TiCl3 (C2/c): calculated and measured properties

Volume. Calculations give 22.88 Å³/atom with rVV10, 22.7 Å³/atom with r2SCAN+D3(BJ) and 24.1 Å³/atom with r2SCAN+U+rVV10. In the lab it is 23.45 Å³/atom (diffraction).